* Li (110) on top of HfC (001) (rock salt structure): r2SCAN+rVV10 interfacial cleavage energy 1.61 J/m², Wad (capped at 2γ_metal) 1.10 J/m², equilibrium contact angle 0 °, interlayer distance at the interface 1.98 angstrom
* interface of Al0.625Ga0.375As with Al0.25Ga0.75As0.5625Sb0.4375, (001) orientation, at the in-plane lattice constant of GaAs: HSE06 + spin-orbit coupling conduction band lineup (Al0.25Ga0.75As0.5625Sb0.4375 measured from Al0.625Ga0.375As) 0.0307 eV, valence band lineup (Al0.625Ga0.375As measured from Al0.25Ga0.75As0.5625Sb0.4375) -0.859 eV, calculated band gap of Al0.625Ga0.375As 1.95 eV, calculated band gap of Al0.25Ga0.75As0.5625Sb0.4375 1.13 eV
* YI3 (0001) (R-3) on a Cu2CdSiS4 (010) (Pmn2_1) substrate: r2SCAN+rVV10 with HSE06 band edges valence band lineup (YI3 measured from Cu2CdSiS4) -0.792 eV, conduction band lineup (YI3 measured from Cu2CdSiS4) 0.231 eV
* YRh2 (111) (Fd-3m) covered by Ag (111) (Fm-3m): r2SCAN+rVV10 work of separation (WoS) 2.46 J/m², shortest nearest-neighbour distance across the interface 2.75 angstrom, Φ(Ag) − Φ(YRh2) 0.803 eV
* Sr2TiO4 (001) (I4/mmm) covered by Au (100) (Fm-3m): r2SCAN+rVV10 (remark: this method failed a lab check: work of separation) work of separation (WoS) 0.827 J/m²
* YCuO2 (11-22) (P6_3/mmc) covered by Pt (100) (Fm-3m): r2SCAN+rVV10 (remark: this method failed a lab check: work of separation) work of separation (WoS) 1.85 J/m²
* TiSi2-type TiGe2: r2SCAN meta-GGA D_calc 6.76 g/cm³, E_compound − E_competing phases 48 meV/atom, energy of cohesion 4.54 eV per atom, DOS at the Fermi level 0.33 per eV per atom [measured: density 6.69 g/cm³ (TiSi2 type, X-ray)]
* TiS2 (0001) (P-3m1) covered by MoP (10-11) (P-6m2): r2SCAN+rVV10 shortest nearest-neighbour distance across the interface 2.41 angstrom, interface dipole barrier -1.29 eV
* cubic LiCo3Ga4 (Im-3m): r2SCAN meta-GGA average volume per atom 12 A^3/atom
* BaNiO3 (10-10) (P6_3/mmc) covered by WSe2 (0001) (P6_3/mmc): r2SCAN+rVV10 work of separation (WoS) 0.354 J/m², shortest nearest-neighbour distance across the interface 3.42 angstrom, interface dipole barrier 0.367 eV
* a-Be0.6Ta0.4O1.6/GaN interface: r2SCAN meta-GGA (remark: a learned potential made the glass) dielectric film density 5.38 g/cm³, insulator's high-frequency relative permittivity ε∞ 3.35
* ScN (100) (Fm-3m) covered by TaN (100) (Fm-3m), fit 2: r2SCAN+rVV10 shortest nearest-neighbour distance across the interface 2.16 angstrom, interface dipole barrier -0.336 eV
* GaAs (111)B (F-43m) covered by AlAs (111)A (F-43m), fit 3: r2SCAN+rVV10 work of separation (WoS) 2.59 J/m², shortest nearest-neighbour distance across the interface 2.45 angstrom, interface dipole barrier -0.466 eV
* SnSe (010) (Cmcm) on a Zn2SnO4 (001) (Imma) [spinel (100)] substrate: r2SCAN+rVV10 with HSE06 band edges valence band lineup (SnSe measured from Zn2SnO4) 2.62 eV, conduction band lineup (SnSe measured from Zn2SnO4) 0.296 eV
* TlI (010) (Cmcm) with a ZrGe (010) (Pnma) overlayer: r2SCAN+rVV10 with HSE06 band edges (remark: this method failed a lab check: a barrier's change between two metals on one substrate) ΦBn 0.309 eV, ΦBp 1.94 eV
* BiNbO4 (010) (Pnna) covered by HfO2 (011) (Pbca): r2SCAN+rVV10 work of separation (WoS) 1.42 J/m², shortest nearest-neighbour distance across the interface 2.05 angstrom, interface dipole barrier 1.16 eV
* Nb3Te4 (P63/m): r2SCAN meta-GGA K0 62 GPa [measured: bulk modulus 70 GPa (synchrotron powder X-ray diffraction in a diamond anvil cell)]
* P-1 HfZrO4(101) [baddeleyite (-101)] on P42/mnm RuIn3(101), fit 4: r2SCAN+rVV10 with HSE06 band edges valence band lineup (HfZrO4 measured from RuIn3) -3.47 eV, conduction band lineup (HfZrO4 measured from RuIn3) 1.34 eV
* TiO2 (110) (P4_2/mnm) covered by SnTe (110) (Fm-3m), fit 2: r2SCAN+rVV10 work of separation (WoS) 0.572 J/m², shortest nearest-neighbour distance across the interface 2.23 angstrom, interface dipole barrier -0.295 eV
* Co (0001)/1L InSe junction: r2SCAN+rVV10 with HSE06 band edges (remark: this method failed a lab check: a barrier's change between two contacts, against spectra) ΦBn 0.289 eV, ΦBp 2.12 eV
* BaSe (100) (Fm-3m) on a Ca3Ti2O7 (100) (Cmc2_1) substrate: r2SCAN+rVV10 with HSE06 band edges valence band lineup (BaSe measured from Ca3Ti2O7) 1.03 eV, conduction band lineup (BaSe measured from Ca3Ti2O7) -0.335 eV
* L10 TiAl: the RPA on formation and cohesion (on r2SCAN's orbitals) RPA cohesive energy 4.32 eV per atom [measured: TiAl (L1_0, P4/mmm): cohesive energy 4.51 eV per atom]
* LaInO3 (110) (Pnma) on a BaCu2O2 (100) (I4_1/amd) substrate: r2SCAN+rVV10 with HSE06 band edges valence band lineup (LaInO3 measured from BaCu2O2) -2.35 eV, conduction band lineup (LaInO3 measured from BaCu2O2) -0.580 eV
* FeGe on top of CdTe (001): r2SCAN with HSE06 band edges (remark: this method failed a lab check: a barrier's change between two contacts on one III–V crystal; this method failed a lab check: a barrier's change between two nitrides or other such compounds on Si or Ge) ΦBn 0.285 eV, ΦBp 0.958 eV